DFT results

ZnTi3N2 (space group P63/mmc), neutral N vacancy; r²SCAN; energy of a vacancy of the most electronegative element: 4.09 eV; change of the net moment by a vacancy: 0.00 μB
rhombohedral PdNi8Mg2Pr (space group R-3m); r²SCAN; formation energy: -0.2 eV per atom
cubic Cu7Rh (space group Fm-3m); r²SCAN; elongation of the equilibrium shape: 1; flatness of the equilibrium shape: 1; mean surface energy of the equilibrium shape: 1.72 J/m²; formation energy of a 5 nm particle: 0.165 eV per atom; sphericity of the equilibrium shape: 0.94; share of the equilibrium shape on {100}: 22 %
Ni4Cu3Al (space group I4/mmm); r²SCAN; bulk modulus: 191 GPa
rhombohedral In8AlAs7F48 (space group R-3); HISS; theoretical band gap by HISS: 2.52 eV
hexagonal MnNa6Te4 (space group P6_3mc); HSE; theoretical least direct gap: 2.60 eV
hexagonal ZnAgTh2Si2 (space group P-6m2), V_Zn⁰ defect; r2SCAN+rVV10; change of the net moment by a vacancy: 0.00 μB
Sc2Te3 (space group Fddd), no spin; r²SCAN; volume: 30 Å³ per atom [observed: Sc2Te3 (Fddd): volume = 29.41 Å³/atom (298 K, diffraction)]
fcc Au(111); r2SCAN+rVV10; surface energy: 1.2 J/m² [observed: Au (fcc, Fm-3m): mean surface energy = 1.4 J/m² (solid surface tension)]
tetragonal perovskite TiBaO3(100), atoms: as cut, against: Si; r2SCAN+rVV10; semilocal ionisation energy: 4.84 eV; semilocal electron affinity: 2.61 eV; barrier for electrons from silicon without a hybrid: 1.96 eV; barrier for holes from silicon without a hybrid: -0.46 eV; limiting barrier from silicon without a hybrid: -0.46 eV [observed: TiBaO3 (P4mm): electron affinity = 3.82 eV]
rhombohedral AlGeTe (space group R-3m); HSE; theoretical least direct gap: 1.30 eV; theoretical band gap with spin-orbit coupling: 1.23 eV
orthorhombic Pt4Sc5Si6 (space group Immm); r²SCAN; shear modulus: 83 GPa; Young's modulus: 210 GPa
tetragonal Mo3W2(001) (space group I4/mmm); RPA, on RPBE's structures; adsorption energy of CO in the RPA: -2.82 eV
tetragonal GaSb (space group P4/nmm); r2SCAN+rVV10; volume: 26 Å³ per atom
TmBiTe3 (space group R3m); r2SCAN+D4; volume: 34 Å³ per atom
orthorhombic Ca4N2S(130) (space group Cmcm); r2SCAN+rVV10; semilocal electron affinity: 1.91 eV; semilocal ionisation energy: 3.25 eV
rhombohedral YCrB2O6 (space group R-3); r2SCAN+rVV10; elongation of the equilibrium shape: 1; flatness of the equilibrium shape: 1.16; share of the equilibrium shape on its main form of face: 59 %; mean surface energy of the equilibrium shape: 1.314 J/m²; formation energy of a 5 nm particle: -2.874 eV per atom; sphericity of the equilibrium shape: 0.91
hcp Y(20-23) (space group P6_3/mmc); r²SCAN; work function: 2.9 eV [observed: Y (P63/mmc): work function = 3.1 eV (photoelectric measurement)]
monoclinic CaSb2F8 (space group C2/m); a hybrid's calculation of manganese's light (HSE06 ΔSCF on r2SCAN+U's structure, scaled to measurement); energy of Mn²⁺'s emission: 2.197 eV
orthorhombic Sn3In3Sm2 (space group Pmmm); r2SCAN+rVV10 (remark: 4f levels left out); theoretical band gap: 0.0 eV
monoclinic Zn12Mg4Te15Se (space group Cm); HSEsol; net magnetic moment: 0.0 μB per atom
monoclinic ScAsTe3 (space group P2_1/m); HSE; theoretical band gap: 0.9 eV
tetragonal AlMg2CuSe4(102) (space group I-42m); r2SCAN+rVV10; surface energy: 0.7 J/m²
triclinic W8Ba7KO32 (space group P1); B3LYP; theoretical band gap: 2.0 eV
orthorhombic Fe15MgRb16F48 (space group Fmmm); r2SCAN+U; volume: 14 Å³ per atom
rhombohedral Rh8Ga7MgF48 (space group R-3); r2SCAN0; volume: 12 Å³ per atom
monoclinic V5Te4(20-1) (space group C2/m); r²SCAN; adsorption energy of whole H2 in r2SCAN: -0.26 eV
orthorhombic TiSc3N4 (space group Cmmm); r²SCAN; volume: 11 Å³ per atom
tetragonal W3Ta5 (space group P4/mmm); r²SCAN; adsorption energy of H by r2SCAN: -1.063 eV
tetragonal Cu2SrGeS4 (space group I-42m); r2SCAN+rVV10; density: 4.31 g/cm³; energy above competing phases: 45 meV/atom; cohesive energy: 4.23 eV/atom [observed: Cu2SrGeS4 (trigonal): density = 4.12 g/cm³ (from lattice parameters, X-ray)]
murchisite (Cr5S6); r²SCAN; shear modulus: 27 GPa; Young's modulus: 74 GPa
monoclinic Al3YN4 (space group Cm); r2SCAN, at 300 K; density-of-states mass of the electrons: 0.29 mₑ; density-of-states mass of the holes: 6.25 mₑ